First-principles data

MACE-MPA-0 (machine-learned potential) gives RuNiSi$_{2}$ (P2$_{1}$, No. 4) (-1% (001) biaxial strain) a V/N of 12.1 Å3/atom.

PBEsol predicts that rutile nickelous fluoride has a V/N of 10.9 Å3/atom. In experiments on it, the volume is 11.11 Å³/atom (diffraction).

PBEsol gives AgCuGa2Se4 (I-4) (+2% biaxial strain in the (001) plane) a V/N of 23.3 Å3/atom.

PBE predicts that TiGeO4 (P-421m) (-2.25% biaxial strain in the (001) plane) has a V/N of 9.9 Å3/atom.

PBEsol predicts that NaBiSSe (I4$_{1}$md, No. 109) (-1.5% (110) biaxial strain) has a V/N of 23.9 Å3/atom.

r2SCAN predicts that ZnTe (zinc telluride) (F$\bar{4}$3m, No. 216) has a V/N of 28.6 Å3/atom. Experiment gives it a volume of 28.22 Å³/atom (diffraction).

PBE predicts that FeCo$_{2}$NiB$_{4}$ (Pm, No. 6) (pressure: 8 GPa) has a V/N of 7.6 Å3/atom.

PBE+U gives MnV$_{2}$O$_{6}$ (manganese(II) metavanadate) (C2/c, No. 15) a V/N of 15.0 Å3/atom. Experimentally, MnV2O6 (C2/m) has a volume of 11.39 Å³/atom (diffraction).

LAK gives TcN (technetium mononitride) (Pm$\bar{3}$m, No. 221) (pressure: 1.5 GPa) a V/N of 11.1 Å3/atom.

MACE-MPA-0 (machine-learned potential) gives TaWC$_{2}$ (C2/m, No. 12) a V/N of 10.9 Å3/atom.

LDA predicts that GaBN$_{2}$ (R3m, No. 160) (pressure: 10 GPa) has a V/N of 8.1 Å3/atom.

PET-MAD-S 1.6 (machine-learned potential) gives cubic perovskite barium zirconium oxide a V/N of 14.8 Å3/atom. In experiments on it, the volume is 14.73 Å³/atom (diffraction).

LDA predicts that SnBi$_{2}$Te$_{4}$ (I$\bar{4}$m2, No. 119) has a V/N of 33.6 Å3/atom.

PET-OMAD-S (machine-learned potential) predicts that RuCo$_{2}$PdSi$_{8}$ (P4/mmm, No. 123) (pressure: 4 GPa) has a V/N of 13.5 Å3/atom.

PBEsol predicts that NbTi$_{2}$Si$_{2}$Ge (P2/m, No. 10) (+4.5% (001) biaxial strain) has a V/N of 15.9 Å3/atom.

PBE gives Nb (columbium) (Im$\bar{3}$m, No. 229) a V/N of 18.1 Å3/atom. As measured, it has a volume of 18.07 Å³/atom (diffraction).

PBE predicts that Cd6SSe2Te3 (C2) has a V/N of 26.5 Å3/atom.

PBEsol gives antifluorite K2O (Fm-3m) (+1.6% uniaxial strain along [111]) a V/N of 21.4 Å3/atom. In experiments on unstrained K2O (Fm-3m), the volume is 22.22 Å³/atom (diffraction).

PET-MAD-S 1.6+D3(BJ) (machine-learned potential) gives ReMo$_2$NbS$_8$ (#44) a V/N of 18.1 Å3/atom.

revPBE predicts that MgCd$_{3}$Se$_{4}$ (Amm2, No. 38) (+3% uniaxial deformation along [100]) has a V/N of 30.2 Å3/atom.

SevenNet-l3i5+D3(BJ) (machine-learned potential) predicts that ScCu$_{2}$InO$_{4}$ (C2/m, No. 12) has a V/N of 13.3 Å3/atom.

PBE gives TaVS$_{5}$ (I4mm, No. 107) (pressure: 4 GPa) a V/N of 29.4 Å3/atom.

PBEsol gives InCoTeSe (P3m1, No. 156) a V/N of 22.2 Å3/atom.

LDA predicts that TiPt$_{7}$Si$_{5}$Ge$_{3}$ (Pm, No. 6) has a V/N of 15.3 Å3/atom.

vdW-DF-cx gives wurtzite InN (P63mc) a V/N of 16.1 Å3/atom. In experiments on it, the volume is 15.39 Å³/atom (diffraction).

PBE predicts that MoTiSr$_2$O$_6$ (#123) has a V/N of 12.5 Å3/atom.

LDA predicts that Zn$_{4}$TeO$_{7}$ (F$\bar{4}$3m, No. 216) (remark: doubtful) has a V/N of 12.5 Å3/atom.

r2SCAN gives GaAlN2 (P3m1) a V/N of 11.1 Å3/atom.

SevenNet-0 (machine-learned potential) gives Ga2AsBi (P3m1) (-1% uniaxial strain along [1-100]) a V/N of 28.1 Å3/atom.

PBEsol gives Ag$_{3}$VO$_{4}$ (silver orthovanadate) (P$\bar{1}$, No. 2) (remark: doubtful: it relaxed to a cell whose proportions differ from the given one's by over 8%) a V/N of 14.0 Å3/atom. Experiment gives Ag3VO4 (C2/c) a volume of 14.58 Å³/atom (100 K, diffraction).

PBE predicts that PdNi (P$\bar{6}$m2, No. 187) (AFM stacking of FM (0001) layers) has a V/N of 13.4 Å3/atom.

PBE gives LaPdGa2 (Cmmm) a V/N of 21.7 Å3/atom.